{"formula": "AlHTe", "sg": "Pmn21", "xc": "DFT-HSE06", "remark": "without LO-TO splitting", "highest Γ-point phonon frequency [cm^-1]": 1927}
{"formula": "KN3", "sg": "R-3m", "xc": "DFT-r2SCAN", "remark": "without LO-TO splitting", "highest Γ-point phonon frequency [cm^-1]": 2143, "lab value": "KN3 (I4/mcm): highest zone-centre phonon 2030 cm⁻¹ (powder, IR spectroscopy)"}
{"formula": "Rb2TeSe4", "sg": "#12", "xc": "r2SCAN+rVV10", "remark": "without LO-TO splitting", "highest Γ-point phonon frequency [cm^-1]": 256}
{"formula": "RbKO", "sg": "P-43m", "xc": "DFT-r2SCAN", "remark": "without LO-TO splitting", "highest Γ-point phonon frequency [cm^-1]": 299}
{"formula": "VO2F", "sg": "#63", "xc": "r2SCAN+rVV10", "remark": "without LO-TO splitting", "highest Γ-point phonon frequency [cm^-1]": 1123}
{"formula": "CdZrF6", "sg": "#148", "xc": "r2SCAN+U", "remark": "without LO-TO splitting", "highest Γ-point phonon frequency [cm^-1]": 629}
{"formula": "BeGeF4", "sg": "#11", "xc": "HSE06+D3", "remark": "without LO-TO splitting", "highest Γ-point phonon frequency [cm^-1]": 862}
{"formula": "LaSc(BO3)2", "sg": "#167", "xc": "DFT-r2SCAN", "remark": "without LO-TO splitting", "highest Γ-point phonon frequency [cm^-1]": 1246}
{"formula": "kyawthuite (BiSbO4)", "sg": "#15", "xc": "r2SCAN+rVV10", "remark": "without LO-TO splitting", "highest Γ-point phonon frequency [cm^-1]": 776, "lab value": "highest zone-centre phonon 783 cm⁻¹ (powder, Raman)"}
{"formula": "PaTaO5", "sg": "#28", "xc": "DFT-r2SCAN", "remark": "without LO-TO splitting", "highest Γ-point phonon frequency [cm^-1]": 877}
{"formula": "Rb2MnCl5", "sg": "P4/mmm", "xc": "PBE+U", "remark": "without LO-TO splitting", "highest Γ-point phonon frequency [cm^-1]": 313}
{"formula": "NaOCN", "sg": "#160", "xc": "DFT-r2SCAN", "remark": "without LO-TO splitting", "highest Γ-point phonon frequency [cm^-1]": 2270}